Ca₂Ga₂S₄Se (0001) [P-3m1, #164] | r2SCAN+rVV10 | surface energy 0.13 J/m2
Cu₂InS₃ [Cc, #9] | r2SCAN+rVV10 | formation energy -0.53 eV/atom
SrNi4O8 [R-3m], (01-15) surface | r2SCAN+U | surface energy 0.87 J/m2
Cu3SbS3 [P212121] | r2SCAN+rVV10 | volume 18.6 Å³/atom [measured: Cu3SbS3 (I-43m): volume = 19.51 Å³/atom (diffraction)]
InLaO [P4/nmm, #129] | r2SCAN+rVV10 | density 6.35 g/cm³ | energy above competing phases 46 meV/atom | cohesive energy 5.54 eV/atom | states at Fermi level 0.48 per eV per atom
CoF₆LiNi [P4₂nm, #102] | r2SCAN+U | lowest optical vibration at Γ 67 cm⁻¹
BaO₆Sb₂ [P-31m, #162] | PBE0 | volume 15.8 Å³/atom [measured: volume = 15.59 Å³/atom (294 K, diffraction)]
Sc4OsCl4 [C2/c] | r2SCAN | density 4.30 g/cm³ | energy above competing phases -79 meV/atom | cohesive energy 4.97 eV/atom
SrZn(OH)₄·H₂O [P-1, #2] | HSE06 | calculated band gap 5.60 eV
Sn₂Te₃ [P-3m1, #164] | rev-vdW-DF2 | density 6.45 g/cm³ | energy above competing phases 31 meV/atom | states at Fermi level 0.41 per eV per atom
GeO₂V (0001) [R-3m, #166] | r2SCAN | surface energy 0.42 J/m2
Ag2MgSiO4 [I-4] | r2SCAN+rVV10 | magnetic moment 0.00 μB/atom